We ran r²SCAN on CaHf(BO3)2 (R-3) and found that its average volume per atom is 11.2 Å^3/atom.
We ran r²SCAN on Pd₁₉Pt₂Au₆O₃₀ (Cmmm, no. 65) and found that its average volume per atom is 13.2 Å^3/atom.
When ZnCoFeO₄ (Imma, no. 74) is calculated with r2SCAN+U, the average volume per atom is 10.6 Å^3/atom.
When Fe5AlS8 (F-43m) is calculated with GGA-PBEsol, the average volume per atom is 14.3 Å^3/atom.
We ran r²SCAN on Ti₂CN (I4₁/amd, no. 141) and found that its average volume per atom is 9.8 Å^3/atom.
We ran r²SCAN on GaGeSiP (R3m, no. 160) and found that its average volume per atom is 20.9 Å^3/atom.
We ran r²SCAN on Be7SiN6 (P-3m1) and found that its average volume per atom is 7.3 Å^3/atom.
We ran r²SCAN on ScTi₃N₄ (Pm-3m, no. 221) and found that its average volume per atom is 9.9 Å^3/atom.
When Ta2CuC (P63/mmc) is calculated with GGA-PBEsol, the average volume per atom is 13.5 Å^3/atom.
When LaN (Fm-3m) is measured, the volume is 18.62 Å³/atom (diffraction). When lanthanum mononitride (LaN) (R3m, no. 160) is calculated with r2SCAN+D4, the average volume per atom is 18.6 Å^3/atom.
We ran r²SCAN on WPtGa4 (F222) and found that its average volume per atom is 15.1 Å^3/atom.
We ran r²SCAN on chromium(III) tantalate (CrTaO₄) (P2/c, no. 13) and found that its average volume per atom is 10.7 Å^3/atom.